NaTaBr₆ [C2/m], 2D form, 2-layer stack / vdW-DF-cx / IP: 6.8 eV
Pd₃AuSn (001) surface [C2/c], 6.9 Å thick layer / DFT-r2SCAN / electron work function: 4.8 eV
scheelite-type rubidium perrhenate / DFT-HSE06 / mean atomic volume: 20 Å³/atom
Ti2RuFe2IrZnGa [I212121] / DFT-r2SCAN (remark: doubtful: it includes the strain energy of another functional's geometry) / ΔH_mix relative to Ti₂RuFe₂IrGa₂ (P-4m2) and Ti₂RuFe₂IrZn₂ (P-4m2): 4.665 meV atom⁻¹
Sc₄Os₇Ge₆ [Im-3m], neutral osmium vacancy (V_Os) (6-fold site), periodic cell with 34 atoms / DFT-r2SCAN / density of states N(E) averaged over approximately EF ± 0.4 eV: 0.644 states/eV per atom
PtCo₂Ru₂Al₅ [C2/m] / DFT-PBEsol / density of states N(E) averaged over approximately EF ± 0.4 eV: 0.892 states/eV per atom
Sc3Ru2NiSn3 [P-62m], (10-10) surface, 12.8 Å film / DFT-HSE06 (remark: doubtful: it includes the strain energy of another functional's geometry) / E_surf: 1.7 J/m^2
Cu₂MoSe₄ [I-42m], 2D form, 4-layer stack / r2SCAN+rVV10 / nearest-neighbor distance averaged over all atoms: 2.373 angstrom / z_max − z_min of the atomic positions: 18.92 angstrom / mean interlayer spacing ⟨d⟩: 5.370 angstrom
Ni₃Fe [P6₃/mmc], aluminum dopant on an iron site (Al_Fe), 1 in every 6 substituted / DFT-HSE06 (remark: doubtful: it includes the strain energy of another functional's geometry) / substitution energy: -1.1 eV
HfTi2SiO8 [Cmm2], neutral O vacancy (next to 1 Hf and 2 Ti), 48-atom cell, from the pure elements / DFT-HSE06 / E_form: 5.3 eV
Ba5La3S8 [R-3m], Sr substituting for Ba (site 2 of 3), 1 in 10 / PET-OMAD-S (machine-learned potential) / substitution energy: -0.4 eV
Y₄Ag₃Zn (110) surface [P4/mmm], 10.1 Å thick layer / HISS (remark: doubtful: it includes the strain energy of another functional's geometry) / E_surf: 1.1 J/m^2
Cr (elemental chromium) [Pm-3n] / DFT-r2SCAN / density of states N(E) averaged over approximately EF ± 0.2 eV: 0.509 states/eV per atom
PdNi₄ [I4/m] / DFT-PBEsol / compression modulus: 221 GPa
Ga3Al4P6As [Cm] / DFT-PBEsol / computed max. energy gap near EF: 1.381 eV / computed HOMO-LUMO gap: 1.381 eV
CuGe₂As₃ (010) surface [Imm2], 11.8 Å thick layer / DFT-r2SCAN / nearest-neighbor distance averaged over all atoms: 2.419 angstrom / separation of the film's two opposite outermost atomic planes: 10.52 angstrom / minimum interatomic distance: 2.406 angstrom
Ga₂Al₃O₈ [C2/m], phosphorus dopant on an oxygen site (P_O) (site 1 of 3), 1 in every 16 substituted / SevenNet-0 (machine-learned potential) / substitution energy: 3.7 eV
Zn₂GaPN₄ [I-4] / DFT-r2SCAN / average electron effective mass: 0.29 m_0
InSnSe₃ [P-1] / HISS (remark: doubtful: the average over energy may be far from the value at the Fermi level itself, and can even change the other way) / density of states N(E) averaged over approximately EF ± 0.4 eV: 0.161 states/eV per atom
NbNi₇ [P-6m2], gold dopant on a nickel site (Au_Ni) (site 3 of 3), 1 in every 21 substituted / TM (remark: doubtful: it includes the strain energy of another functional's geometry) / substitution energy: 0.5 eV
Cs₂SnBrI₃ [Immm], selenium dopant on an iodine site (Se_I) (6-fold site), 1 in every 15 substituted / r2SCAN+rVV10 / computed max. energy gap near EF: 0.947 eV / computed HOMO-LUMO gap: 0.000 eV
TiMo (010) surface [Pmmn], 7.9 Å thick layer / WC (remark: doubtful: it includes the strain energy of another functional's geometry) / E_surf: 2.8 J/m^2
Ru₂CoNi [R-3m] / MACE-MPA-0 (machine-learned potential) / mean atomic volume: 13 Å³/atom
Bi2Se2Te, S substituting for Se (3-fold site) in a sheet, 25% S / DFT-PBEsol (remark: doubtful) / electron affinity χ: 4.5 eV
USbSe [P4/nmm] / MACE-MPA-0 (machine-learned potential) / mean atomic volume: 25 Å³/atom; vs expt.: volume = 25.20 Å³/atom (diffraction)
tetragonal iron hemiboride, cadmium dopant on an iron site (Cd_Fe), 1 in every 16 substituted / DFT-HSE06 / density of states N(E) averaged over approximately EF ± 0.4 eV: 0.279 states/eV per atom / spin polarization P close to the Fermi level: -10.98 % / net spin magnetization integrated over the cell: 39.25 μ_B / highest spin moment of any atom: 2.992 μ_B
RuRhCoAl₃ [P4mm], gallium dopant on an aluminum site (Ga_Al) (next to 4 Rh and 4 Ru), 1 in every 12 substituted / DFT-HSE06 / density of states N(E) averaged over approximately EF ± 0.4 eV: 0.207 states/eV per atom
Fe₁₁Si (010) surface [Cmmm], 5.9 Å thick layer / MACE-MPA-0 (machine-learned potential) / E_surf: 2.6 J/m^2
Li₂MoOF₅ [Cm], neutral fluorine vacancy (V_F) (site 2 of 3), periodic cell with 27 atoms / DFT-PBEsol / net spin magnetization integrated over the cell: 4 μ_B
Ga [Cmcm], (110) surface, 13.1 Å film / MACE-MPA-0 (machine-learned potential) / E_surf: 0.4 J/m^2; vs expt.: Ga (Cmce): mean surface energy = 0.77 J/m² (293 K)
Mg₅IrPd₄ (101) surface [P4/mmm], 9.3 Å thick layer / DFT (LDA) (remark: doubtful: it includes the strain energy of another functional's geometry) / E_surf: 2.1 J/m^2
Sc₃Te₂Se₂ [C2/m] / MACE-MPA-0 (machine-learned potential) (remark: without LO-TO splitting) / highest Γ-point phonon frequency: 212 cm⁻¹